Calculated properties

r²SCAN run on CuNaAs (#129) finished: cell volume per atom = 18.4 Å³/atom
rev-vdW-DF2 run on Sn2SI2 (#166) finished: cell volume per atom = 33.5 Å³/atom [experiment: Sn2SI2 (Pnma): volume 32.63 Å³/atom (diffraction)]
GGA-PBEsol run on ZnMoO4·H2O (#2) finished: cell volume per atom = 11.6 Å³/atom
r²SCAN run on Na2Nb4O11 (R3c) finished: cell volume per atom = 12.1 Å³/atom [experiment: Na2Nb4O11 (C2/c): volume 12.01 Å³/atom (diffraction)]
r2SCAN+rVV10 run on Na2Au (I4/mmm) finished: cell volume per atom = 22.8 Å³/atom [experiment: Na2Au (I4/mcm): volume 25.31 Å³/atom (diffraction)]
r2SCAN+rVV10 run on RhBr3 (#12) finished: cell volume per atom = 25.9 Å³/atom
r²SCAN run on AuNa2N3 (#139) finished: cell volume per atom = 13.9 Å³/atom
r²SCAN run on Li2Zr(CN2)3 (R-3c) finished: cell volume per atom = 11.6 Å³/atom
r²SCAN run on ThU6O44S8 (#202) finished: cell volume per atom = 20.6 Å³/atom
r²SCAN run on Al7Zn (#225) finished: cell volume per atom = 15.7 Å³/atom
GGA-PBE run on PtTlNaS2 (#36) finished: cell volume per atom = 23.3 Å³/atom
r2SCAN+D4 run on H5IO3 (#4) finished: cell volume per atom = 11.5 Å³/atom
r2SCAN+D4 run on ZrTe4Se (#63) finished: cell volume per atom = 33.0 Å³/atom
HSE run on double perovskite WCa3O6 finished: cell volume per atom = 12.9 Å³/atom [experiment: volume 12.91 Å³/atom (diffraction)]
r²SCAN run on Th4RhPd (I422) finished: cell volume per atom = 26.1 Å³/atom
r²SCAN run on ReBiCs2O6 (#2) finished: cell volume per atom = 22.9 Å³/atom